At the HSE06 hybrid DFT level, monoclinic Ca2Si3O8 (#12) shows a theoretical smallest direct gap of 6.70 eV. At the PBE0 level, antiperovskite Sr3GeO (#62) shows a theoretical smallest direct gap of 1.31 eV, a theoretical band gap including spin-orbit coupling of 1.26 eV, a crystallographic density Dx of 4.52 g cm⁻³ and an energy relative to the most stable decomposition products of -13 meV/atom. Experimentally, GaAlO3 (alloy, R-3c) has a band gap of 6.45 eV (film, XPS energy-loss onset). According to r²SCANh, monoclinic GaAlO3 has a theoretical smallest direct gap of 5.08 eV, a theoretical band gap including spin-orbit coupling of 5.01 eV, a crystallographic density Dx of 4.93 g cm⁻³ and an energy relative to the most stable decomposition products of 3 meV/atom. According to HSE06 hybrid DFT, Ca2MgAl2Si3O12 (P-1) has a theoretical smallest direct gap of 6.92 eV. As measured, Ag3P11 (Cm) has a density of 3.88 g/cm³ (monoclinic, X-ray density, X-ray diffraction). At the HSE06 hybrid DFT level, monoclinic Ag3P11 (#8) shows a theoretical smallest direct gap of 1.86 eV, a crystallographic density Dx of 3.81 g cm⁻³ and an energy relative to the most stable decomposition products of -8 meV/atom. At the HSE06 hybrid DFT level, monoclinic PbSiTe2 (#6) shows a theoretical smallest direct gap of 0.90 eV. According to HSE06 hybrid DFT, HoSeF (Pnma) (remark: 4f levels left out) has a theoretical smallest direct gap of 4.19 eV. According to HSE06+D3, monoclinic GaAl(PO4)2 (#5) has a theoretical smallest direct gap of 7.06 eV, a theoretical band gap including spin-orbit coupling of 7.06 eV, a crystallographic density Dx of 2.90 g cm⁻³ and an energy relative to the most stable decomposition products of 14 meV/atom.